| formula | space group | theory | remark | result | experiment |
|---|---|---|---|---|---|
| monoclinic cesium rubidium rhodium oxide (Cs2Rb2RhO4) | C2/m, no. 12 | hybrid DFT (HSE06) | - | calculated Eg (direct) 2.48 eV | - |
| orthorhombic holmium ytterbium selenide (Ho2YbSe4) | Pnma, no. 62 | hybrid DFT (HSE06) | 4f levels left out | calculated Eg (direct) 1.00 eV | - |
| Sr2WO5 | Cmcm | hybrid DFT (HSE06) | - | calculated Eg (direct) 4.45 eV; calculated Eg (with SOC) 4.27 eV; calculated Eg^dir (with SOC) 4.40 eV | Sr2WO5 (Pna21): band gap = 4.0 eV (powder, UV-vis diffuse reflectance) |
| monoclinic rubidium vanadium chloride (RbVCl6) | C2/m, no. 12 | r2SCAN+rVV10 | - | calculated Eg (direct) 0.96 eV | - |
| orthorhombic MnWO3F2 | Cmcm, no. 63 | hybrid DFT (HSE06) | - | calculated Eg (direct) 3.70 eV; calculated Eg (with SOC) 3.67 eV | - |
| Na5BiTe4 | Immm | hybrid DFT (HSE06) | - | calculated Eg (direct) 1.84 eV; calculated Eg (with SOC) 1.04 eV; calculated Eg^dir (with SOC) 1.38 eV | - |
| monoclinic Na3BN2 | P2_1/c, no. 14 | hybrid DFT (HSE06) | - | calculated Eg (direct) 3.04 eV; calculated Eg (with SOC) 2.89 eV | - |
| KTlSeO4 | Cmcm | hybrid DFT (HSE06) | - | calculated Eg (direct) 5.20 eV; calculated Eg (with SOC) 4.78 eV; calculated Eg^dir (with SOC) 4.82 eV | - |
| cubic calcium cobalt hydride (CaCoH3) | Pm-3m, no. 221 | hybrid DFT (HSE06) | - | calculated Eg (direct) 3.72 eV | - |
| Li3GaF6 | Pna21 | hybrid DFT (HSE06) | - | calculated Eg (direct) 9.31 eV; calculated Eg (with SOC) 9.31 eV | - |
| rhombohedral Cm6ReO12 | R-3, no. 148 | DFT (r2SCAN) | - | calculated Eg (direct) 0.70 eV | - |
| triclinic C28H30MnN4O8 | P-1, no. 2 | hybrid DFT (HSE06) | - | calculated Eg (direct) 2.82 eV | - |
| monoclinic PbTe5O11 | C2/c, no. 15 | hybrid DFT (HSE06) | - | calculated Eg (direct) 4.36 eV; calculated Eg (with SOC) 4.21 eV; calculated Eg^dir (with SOC) 4.21 eV | - |
| monoclinic rhodium niobium oxide (RhNbO4) | C2/m, no. 12 | hybrid DFT (HSE06) | - | calculated Eg (direct) 2.55 eV; calculated Eg (with SOC) 2.56 eV | - |
| tetragonal GdY(PO4)2 | I-4m2, no. 119 | DFT (r2SCAN) | - | calculated Eg (direct) 5.22 eV | - |
| Mn3Ti3Te2O16 | Cm | r2SCAN+U | - | calculated Eg (direct) 0.66 eV; calculated Eg (with SOC) 0.61 eV | - |
| monoclinic tantalum iridium selenide (TaIrSe4) | Cm, no. 8 | hybrid DFT (HSE06) | - | calculated Eg (direct) 1.05 eV; calculated Eg (with SOC) 0.73 eV; calculated Eg^dir (with SOC) 0.96 eV | - |
| rhombohedral LaSb5O12 | R-3m, no. 166 | hybrid DFT (HSE06) | - | calculated Eg (direct) 4.95 eV; calculated Eg (with SOC) 4.69 eV; calculated Eg^dir (with SOC) 4.94 eV | - |
| Hg2Pt3O8 | R-3m | hybrid DFT (HSE06) | - | calculated Eg (direct) 2.21 eV; calculated Eg (with SOC) 2.16 eV; calculated Eg^dir (with SOC) 2.16 eV | - |
| tetragonal BeCdSi2P4 | I-4, no. 82 | GW (G0W0 from r2SCAN) | - | calculated Eg (direct) 2.25 eV; Z_VBM 0.78; quasiparticle renormalization factor Z at the CBM 0.79; calculated Eg (with SOC) 2.23 eV; calculated Eg^dir (with SOC) 2.23 eV | - |
| phenakite-type Li2SeO4 | - | DFT (r2SCAN) | - | calculated Eg (direct) 4.98 eV | - |
| triclinic yttrium magnesium chromium oxide (Y2MgCrO6) | P-1, no. 2 | hybrid DFT (HSE06) | - | calculated Eg (direct) 2.64 eV | - |
| monoclinic Na2UO3(IO3)4 | C2, no. 5 | DFT (r2SCAN) | - | calculated Eg (direct) 2.57 eV; calculated Eg (with SOC) 2.44 eV | - |
| monoclinic calcium scandium molybdenum oxide (Ca2ScMoO6) | C2/m, no. 12 | hybrid DFT (HSE06) | - | calculated Eg (direct) 1.56 eV | - |
| monoclinic C6H16Cl2N4O10 | P2_1/c, no. 14 | r2SCAN+rVV10 | - | calculated Eg (direct) 4.02 eV | - |
| cubic zinc beryllium selenide (ZnBe3Se4) | P-43m, no. 215 | hybrid DFT (HSE06) | - | calculated Eg (direct) 3.56 eV; calculated Eg (with SOC) 3.41 eV; calculated Eg^dir (with SOC) 3.41 eV | - |
| Rb2Pb3Cl8 | C2/m | hybrid DFT (HSE06) | - | calculated Eg (direct) 4.43 eV; calculated Eg (with SOC) 3.91 eV; calculated Eg^dir (with SOC) 3.97 eV | - |
| monoclinic sodium thallium silver chloride (Na3Tl3AgCl8) | C2/m, no. 12 | r2SCAN+rVV10 | - | calculated Eg (direct) 0.25 eV; calculated Eg (with SOC) 0.20 eV | - |
| tetragonal Sr2EuCu2NbO8 | I4/mcm, no. 140 | hybrid DFT (HSE06) | - | calculated Eg (direct) 2.65 eV | - |
| triclinic copper mercury nickel fluoride (CuHg2NiF8) | P-1, no. 2 | hybrid DFT (HSE06) | - | calculated Eg (direct) 3.18 eV; calculated Eg (with SOC) 3.13 eV | - |
| trigonal IrAsCl2 | P3m1, no. 156 | hybrid DFT (HSE06) | - | calculated Eg (direct) 3.22 eV; calculated Eg (with SOC) 2.73 eV; calculated Eg^dir (with SOC) 2.87 eV | - |
| hexagonal LiLa3GeS7 | P6_3, no. 173 | hybrid DFT (HSE06) | - | calculated Eg (direct) 3.04 eV; calculated Eg (with SOC) 2.83 eV | band gap = 3.02 eV (hexagonal) |